Computed values

AsSbSe$_{2}$Te, 2D form | HSE03 | theoretical bandgap energy: 0.78 eV
Pb$_{2}$LaTaO$_{6}$ (Pmm2) | DFT (PBE) (remark: doubtful: it includes the strain energy of another functional's geometry) | enthalpy of formation: -2.28 eV atom⁻¹
LaMnPO (P4/nmm), at 4 GPa | SCAN | largest local spin magnetic moment μ$_{spin}$: 3.769 μB [expt.: LaMnPO (ZrCuSiAs type tetragonal, P4/nmm) at ambient pressure: ordered moment = 3.28 μB (powder, for Mn, neutron diffraction)]
W$_{3}$MoSi$_{8}$ (P2/m), +2.4% strain along the [001] axis, no transverse cell relaxation | DFT (PBE) | density of electronic states g(E) within roughly 0.4 eV on either side of the Fermi level: 0.137 states/eV per atom
copper(II) oxide (P4$_{2}$/mmc), +2.4% (001) biaxial strain | rSCAN | density of electronic states g(E) within roughly 0.2 eV on either side of the Fermi level: 0.521 states/eV per atom | Fermi-surface average of v$_{F}$: 3.163 10⁵ m/s
manganese disulphide (Pa$\bar{3}$), fixed MnSe$_{2}$ cell | DFT (r2SCAN) | net magnetic moment μ: 1.02 μB per atom
Zr$_{3}$N$_{2}$O$_{3}$ (Cmc2$_{1}$), ε$_{biax}$ = +2.25% in the (001) plane, all other strains zero | DFT (PBEsol) | mean nearest-neighbour distance: 2.101 Å | minimum first-shell distance around Zr: 2.042 Å | longest Zr bond length in the first coordination shell: 2.527 Å
Y$_{2}$BiP$_{3}$ (P$\bar{6}$m2) | DFT (PBEsol) | enthalpy of formation: -0.87 eV atom⁻¹
SrCaSn$_{2}$O$_{6}$ (Fm$\bar{3}$m) | DFT (r2SCAN) (remark: doubtful) | orientationally averaged effective hole mass (harmonic average): 1.030 m_0
In$_{2}$PAs (Cm) | PET-OMat-S+D3(BJ) (machine-learned potential) | volume: 27.0 Å3/atom
TiCrAlC (P3m1), P3m1 configuration, 33% heteroatomic pairs | DFT (PBEsol) | density of electronic states g(E) within roughly 0.4 eV on either side of the Fermi level: 0.616 states/eV per atom | configurational energy (P63mc ordering taken as zero): 10.27 meV atom⁻¹
NiB (P63/mmc) | DFT (r2SCAN) | lowest Γ-point phonon frequency excluding acoustic modes (imaginary reported as negative): 202.3 1/cm